Computed values

formula, space group, system, functional, remark, result, lab value
monoclinic Pt2MoSe4Te2, No. 8, -, rev-vdW-DF2, -, unit-cell parameter a 19.14 Å; unit-cell parameter b 3.739 Å; cell parameter along the c axis 5.710 Å; volumetric mass density 8.599 g cm⁻³; mean nearest-neighbour (NN) spacing 2.548 Å; interaxial angle β in the conventional cell 92.07 degrees, -
tetragonal Ni4Y2MgSi3, No. 115, +0.5% biaxial strain in the (110) plane, DFT-r2SCAN, -, unit-cell parameter a 3.990 Å; cell parameter along the c axis 9.698 Å; volumetric mass density 5.606 g cm⁻³; mean nearest-neighbour (NN) spacing 2.462 Å; shortest center-to-vertex distance in the Mg coordination polyhedron 2.430 Å; maximum distance from Mg to its first-shell neighbors 2.430 Å, -
Cr3FeCo4, I4/mmm, -1.5% biaxial strain in the (001) plane, DFT-PBEsol, doubtful, unit-cell parameter a 3.408 Å; cell parameter along the c axis 14.10 Å; volumetric mass density 9.072 g cm⁻³; mean nearest-neighbour (NN) spacing 2.410 Å; shortest center-to-vertex distance in the Cr coordination polyhedron 2.410 Å; maximum distance from Cr to its first-shell neighbors 2.478 Å, -
trigonal Al4In2N3As3, No. 156, -, DFT-r2SCAN, -, unit-cell parameter a 3.667 Å; cell parameter along the c axis 18.31 Å; volumetric mass density 4.705 g cm⁻³; mean nearest-neighbour (NN) spacing 2.137 Å, -
tetragonal PdNiHf8, No. 123, +1% uniaxial strain along [110], DFT-r2SCAN, -, unit-cell parameter a 3.187 Å; cell parameter along the c axis 19.79 Å; volumetric mass density 13.16 g cm⁻³; mean nearest-neighbour (NN) spacing 2.912 Å; shortest center-to-vertex distance in the Hf coordination polyhedron 2.746 Å; maximum distance from Hf to its first-shell neighbors 3.563 Å, -
orthorhombic AuSi2, No. 61, -, DFT-r2SCAN, -, unit-cell parameter a 6.187 Å; unit-cell parameter b 6.230 Å; cell parameter along the c axis 10.87 Å; volumetric mass density 8.025 g cm⁻³; mean nearest-neighbour (NN) spacing 2.391 Å; shortest interatomic distance involving Au 2.475 Å, -
monoclinic Ba2Ca2Zn2AsPBi2, No. 8, at 3 GPa, DFT-HSE06, -, unit-cell parameter a 17.95 Å; unit-cell parameter b 4.414 Å; cell parameter along the c axis 7.009 Å; volumetric mass density 6.038 g cm⁻³; mean nearest-neighbour (NN) spacing 2.832 Å; shortest center-to-vertex distance in the Bi coordination polyhedron 2.737 Å, -
tetragonal Al9NiRu2Ti4, No. 99, +3% uniaxial strain along [001], DFT-r2SCAN, -, unit-cell parameter a 3.864 Å; cell parameter along the c axis 15.96 Å; volumetric mass density 4.845 g cm⁻³; mean nearest-neighbour (NN) spacing 2.700 Å; shortest center-to-vertex distance in the Ni coordination polyhedron 2.656 Å; maximum distance from Ni to its first-shell neighbors 2.733 Å, -
cubic Cu3AsS4, No. 215, +2% biaxial strain in the (111) plane, DFT-r2SCAN, -, unit-cell parameter a 5.303 Å; volumetric mass density 4.390 g cm⁻³; mean nearest-neighbour (NN) spacing 2.277 Å; shortest center-to-vertex distance in the S coordination polyhedron 2.275 Å; maximum distance from S to its first-shell neighbors 2.332 Å; out-of-plane strain ε⊥ for the (111) orientation -1.521 %, "unstrained Cu3AsS4 (enargite, Pmn21): density = 4.45 g/cm³ (natural mineral)"
YAgSSe, P21, at 2 GPa, DFT-HSE06, -, unit-cell parameter a 4.130 Å; unit-cell parameter b 6.602 Å; cell parameter along the c axis 6.601 Å; volumetric mass density 5.681 g cm⁻³; mean nearest-neighbour (NN) spacing 2.650 Å; shortest center-to-vertex distance in the Y coordination polyhedron 2.717 Å, -
HfTa2Pt2S10, C2/m, +4.5% biaxial strain in the (001) plane, r²SCAN+D3(BJ), -, unit-cell parameter a 13.63 Å; unit-cell parameter b 3.636 Å; cell parameter along the c axis 12.67 Å; volumetric mass density 6.647 g cm⁻³; mean nearest-neighbour (NN) spacing 2.416 Å; shortest center-to-vertex distance in the Pt coordination polyhedron 2.370 Å, -
BaCdAsF, P4/nmm, +0.75% uniaxial strain along [001], DFT-PBEsol, -, unit-cell parameter a 4.378 Å; cell parameter along the c axis 9.523 Å; volumetric mass density 6.253 g cm⁻³; mean nearest-neighbour (NN) spacing 2.707 Å; shortest center-to-vertex distance in the Ba coordination polyhedron 2.643 Å; maximum distance from Ba to its first-shell neighbors 2.643 Å, unstrained BaCdAsF (P4/nmm): a = 4.401 Å (powder)
rhombohedral CB4Cl6O, No. 160, -, HSE06+D3, -, unit-cell parameter a 11.21 Å; cell parameter along the c axis 7.607 Å; volumetric mass density 1.707 g cm⁻³; mean nearest-neighbour (NN) spacing 1.613 Å, "a = 11.15, c = 7.586 Å (292 K, diffraction)"
monoclinic CaBaGeS4, No. 11, -, DFT-r2SCAN, -, unit-cell parameter a 6.653 Å; unit-cell parameter b 6.756 Å; cell parameter along the c axis 8.394 Å; volumetric mass density 3.495 g cm⁻³; mean nearest-neighbour (NN) spacing 2.418 Å; interaxial angle β in the conventional cell 107.7 degrees, -
monoclinic PtTi2Se6, No. 12, at 6 GPa, r²SCAN+D3(BJ), -, unit-cell parameter a 15.06 Å; unit-cell parameter b 3.520 Å; cell parameter along the c axis 7.032 Å; volumetric mass density 7.094 g cm⁻³; mean nearest-neighbour (NN) spacing 2.502 Å, -
orthorhombic GaB3N4, No. 44, at 2 GPa, r²SCAN+D3(BJ), -, unit-cell parameter a 2.638 Å; unit-cell parameter b 12.70 Å; cell parameter along the c axis 4.733 Å; volumetric mass density 3.313 g cm⁻³; mean nearest-neighbour (NN) spacing 1.498 Å; shortest center-to-vertex distance in the B coordination polyhedron 1.348 Å, -
tetragonal Ga3HgIr4, No. 123, -, DFT-r2SCAN, -, unit-cell parameter a 4.210 Å; cell parameter along the c axis 6.685 Å; volumetric mass density 16.52 g cm⁻³; mean nearest-neighbour (NN) spacing 2.641 Å, -
orthorhombic InAuNi, No. 74, -, DFT-r2SCAN, -, unit-cell parameter a 5.541 Å; unit-cell parameter b 6.645 Å; cell parameter along the c axis 5.981 Å; volumetric mass density 11.18 g cm⁻³; mean nearest-neighbour (NN) spacing 2.629 Å; shortest center-to-vertex distance in the Au coordination polyhedron 2.629 Å, -
monoclinic TaRbP2O8, No. 12, -, DFT-HSE06, -, unit-cell parameter a 8.767 Å; unit-cell parameter b 5.220 Å; cell parameter along the c axis 8.592 Å; volumetric mass density 3.858 g cm⁻³; mean nearest-neighbour (NN) spacing 1.682 Å; interaxial angle β in the conventional cell 92.32 degrees, -
hexagonal Sn4Mn6ScGe2, No. 191, -, DFT-PBE, -, unit-cell parameter a 5.313 Å; cell parameter along the c axis 8.638 Å, -
ScNi2TaO6, R3, -, DFT-HSE06, -, unit-cell parameter a 5.151 Å; cell parameter along the c axis 14.13 Å; volumetric mass density 6.742 g cm⁻³; mean nearest-neighbour (NN) spacing 1.994 Å, -
orthorhombic Mo3TiSe6Te2, No. 44, +1.5% biaxial strain in the (010) plane, r²SCAN+D3(BJ), -, unit-cell parameter a 3.442 Å; unit-cell parameter b 26.04 Å; cell parameter along the c axis 6.006 Å; volumetric mass density 6.567 g cm⁻³; mean nearest-neighbour (NN) spacing 2.573 Å; shortest center-to-vertex distance in the Ti coordination polyhedron 2.550 Å, -
C7H8S, P21, -, HSE06+D3, -, unit-cell parameter a 5.579 Å; unit-cell parameter b 4.927 Å; cell parameter along the c axis 12.44 Å; volumetric mass density 1.219 g cm⁻³; mean nearest-neighbour (NN) spacing 1.136 Å; interaxial angle β in the conventional cell 98.09 degrees, -
triclinic Nb3Ta10, No. 2, -, DFT-r2SCAN, -, unit-cell parameter a 5.480 Å; unit-cell parameter b 5.495 Å; cell parameter along the c axis 8.085 Å; volumetric mass density 14.75 g cm⁻³; mean nearest-neighbour (NN) spacing 2.841 Å; shortest center-to-vertex distance in the Nb coordination polyhedron 2.820 Å, -